Computed values

Q: What does PET-OMat-S (machine-learned potential) give for TiZn6Rh (Fm-3m)?
A: The bulk modulus K is 123 GPa.

Task: estimate the rMS-RPBEl result for CsInSe (C2/m).
Answer: formation energy per atom -0.7 eV per atom

Q: What does HISS give for Ba3SrAsBiO (Imm2, orthorhombic)?
A: The volume is 34 Å3/atom.

Q: What does AM05 give for MnGa2Al6 (P-62m, hexagonal) (remark: doubtful)?
A: The electronic DOS in a window of about ±0.2 eV centered on the Fermi energy is 0.329 states/eV per atom.

Task: estimate the RPA@r²SCAN result for LiNO2 (Imm2, orthorhombic).
Answer: formation energy per atom -0.9 eV per atom
When LiNO2 (phase not stated) is measured, the formation enthalpy is -89 kcal/mol, or -0.965 eV/atom (298 K).

Q: What does r2SCAN give for In3NPSb (P3m1, trigonal)?
A: The electronic DOS in a window of about ±0.2 eV centered on the Fermi energy is 0.166 states/eV per atom, the unscreened plasma energy averaged over polarisation directions is 2.129 eV, the free-carrier plasma energy in the ab plane is 2.482 eV, the mean ρ_0 × λ over crystal directions is 68.03 10⁻¹⁶ Ω m², the product of resistivity and electron mean free path in the ab plane is 51.82 10⁻¹⁶ Ω m² and the ρ_0λ along c is 181.6 10⁻¹⁶ Ω m².

Q: What does BEEF-vdW give for TiRu3Al2 (Cmmm, orthorhombic)?
A: The volume is 14 Å3/atom.

Q: What does LDA give for MnAl2S2Se2 (P1, triclinic)?
A: The magnetization M is 0.7 Bohr magnetons per atom.

Q: What does GAM give for AgNiP (P-6m2, hexagonal) (remark: doubtful: it relaxed to a cell whose proportions differ from the given one's by over 8%)?
A: The electronic DOS in a window of about ±0.2 eV centered on the Fermi energy is 0.680 states/eV per atom and the average band velocity magnitude at E_F is 4.331 10⁵ m/s.

Task: estimate the r2SCAN result for Rh2O3(II)-type In2O3 (under biaxial strain of +4.5% in the (001) plane).
Answer: volume 13 Å3/atom
Experiment gives unstrained In2O3 (R-3c) a volume of 12.61 Å³/atom (diffraction).

Q: What does HISS give for Ba2InO3F (P4/nmm, tetragonal)?
A: The computed lowest direct bandgap is 5.525 eV.

Task: estimate the rVV10 result for TlSnCl3 (R-3, rhombohedral).
Answer: lowest zone-centre optic mode frequency (negative when imaginary) 34.87 1/cm